## RuNiBi₂ (P3̄m1, #164), biaxially strained by +1.6% in the (0001) plane, cell otherwise fixed
DFT (PBEsol) results
near-Fermi-level density of states (DOS, window half-width ≈ 0.2 eV): 0.785 states/eV per atom

## Au₂Cu₂In₃Sn (Pmm2, #25), (010)-plane biaxial strain: -1%
r2SCAN meta-GGA results
remark: doubtful
near-Fermi-level density of states (DOS, window half-width ≈ 0.2 eV): 0.314 states/eV per atom
strain energy: 0.707 meV per atom

## lanthanum silver oxysulfide (LaAgOS) (P3m1, #156)
r2SCAN meta-GGA results
V/N: 22.1 Å^3/atom
experiment: LaAgOS (P4/nmm): volume = 18.74 Å³/atom (diffraction)

## ordered Ge₀.₂₅Si₀.₇₅ (Cm, #8), (001)-plane biaxial strain: -1%
GFN1-xTB (tight binding) results
V/N: 22.2 Å^3/atom

## ordered Ga₀.₅Al₀.₅P (P3m1, #156), at a pressure of 10 GPa
DFT-LDA results
V/N: 18.0 Å^3/atom

## Ti2Cl3Br3, sheet, +0.5% biaxial strain in its plane
DFT (PBEsol) results
remark: doubtful
electron affinity χ: 5.05 eV

## GaP (P63mc), on the lattice of InP
PET-OMAD-S (machine-learned potential) results
bulk modulus K: 23 GPa
experiment: unstrained GaP (F-43m): bulk modulus = 89.3 GPa

## B1 lanthanum monosulphide
WC results
V/N: 24.6 Å^3/atom
experiment: volume = 24.24 Å³/atom (diffraction)

## AgSe₃ (P4/mmm, #123)
r²SCAN+D3(BJ) results
remark: doubtful: it includes the strain energy of another functional's geometry
E_form: 0.17 eV per atom

## GeTiO₄ (Cmmm, #65)
BLYP results
V/N: 10.6 Å^3/atom

## WCo₂Al (Fm3̄m, #225), ↑↓↑↓ spin stacking of (111) planes
DFT-LDA results
near-Fermi-level density of states (DOS, window half-width ≈ 0.4 eV): 1.292 states/eV per atom
largest atomic spin magnetic moment: 0.000 μ_B

## LiFeNb₂O₆ (Pmm2, #25), at a pressure of 8 GPa
HSE06 hybrid DFT results
magnetic moment per atom: 0.31 Bohr magnetons per atom

## La₈Co₄O₁₇ (C2, #5)
PBE+U results
E_form: -3.04 eV per atom

## SbBr3 (P63)
DFT (PBEsol) results
calculated band gap: 2.07 eV

## ZrSi₃O₈ (P2/m, #10)
DFT-LDA results
calculated band gap: 1.22 eV

## ordered Ge₀.₅Si₂.₅N₄ (I4̄, #82), (110)-plane biaxial strain: -1%
HSE06@PBE results
calculated lowest direct bandgap: 5.408 eV

## TiFe₃O₆ (R3, #146)
r2SCAN meta-GGA results
near-Fermi-level density of states (DOS, window half-width ≈ 0.2 eV): 0.349 states/eV per atom
spin polarisation near the Fermi level: -100 %
largest atomic spin magnetic moment: 3.824 μ_B

## Pd₆AlBBi (P6̄, #174), under uniaxial strain of -2.4% in the [0001] direction
revTPSS results
near-Fermi-level density of states (DOS, window half-width ≈ 0.2 eV): 0.315 states/eV per atom

## BaSrHfTiO₆ (Pmm2, #25)
TPSS results
electron band mass: 0.67 m_0

## WCr₃O₈ (Cmmm, #65), (001)-plane biaxial strain: -0.8%
MACE-MPA-0 (machine-learned potential) results
strain energy: 1.361 meV per atom
mean in-plane stress σ_∥ (positive = tensile): -2.572 GPa

## PdAgCu₂ (P4/mmm, #123)
PET-OMAD-S (machine-learned potential) results
V/N: 13.5 Å^3/atom

## Mn3CoNi4 (Cmmm), +0.8% biaxial strain in the (001) plane
DFT (PBE) results
largest atomic spin magnetic moment: 3.429 μ_B
mean in-plane stress σ_∥ (positive = tensile): 2.370 GPa

## ordered GaAs₀.₄Sb₀.₆ (R3m, #160), (0001)-plane biaxial strain: -1%
SevenNet-l3i5+D3(BJ) (machine-learned potential) results
strain energy: 1.690 meV per atom
mean in-plane stress σ_∥ (positive = tensile): -1.074 GPa

## CdHgSSe (Pmm2, #25), (001)-plane biaxial strain: +2.4%
vdW-DF-cx results
V/N: 26.9 Å^3/atom

## Cu₂InGaO₄ (P3̄m1, #164)
DFT (PBE) results
calculated band gap: 0.49 eV

## BaCaRe₂H₁₈ (P3̄m1, #164), under uniaxial strain of +3.6% in the [0001] direction
HSE06 hybrid DFT results
calculated lowest direct bandgap: 4.691 eV

## Heusler Ni₂ZnGe, at a pressure of 3 GPa
r2SCAN meta-GGA results
softest optical mode frequency at q = 0 (negative if unstable): 157.0 1/cm

## WMoS₃Se (P3m1, #156), (0001)-plane biaxial strain: -0.75%
PET-OMAD-S+D3(BJ) (machine-learned potential) results
V/N: 16.7 Å^3/atom

## zinc-blende iron mononitride (F4̄3m, #216), (001)-plane biaxial strain: +1.2%
r2SCAN meta-GGA results
calculated band gap: 0.00 eV

## Pb2CGe (Cm), -3% biaxial strain in the (100) plane, other dimensions held
r2SCAN meta-GGA results
remark: doubtful
near-Fermi-level density of states (DOS, window half-width ≈ 0.4 eV): 0.297 states/eV per atom

## BaHgF4 (R-3m)
PET-MAD-S 1.6 (machine-learned potential) results
E_form: -2.88 eV per atom

## Zr3GeO8 (Cmmm)
MACE-MPA-0 (machine-learned potential) results
bulk modulus K: 181 GPa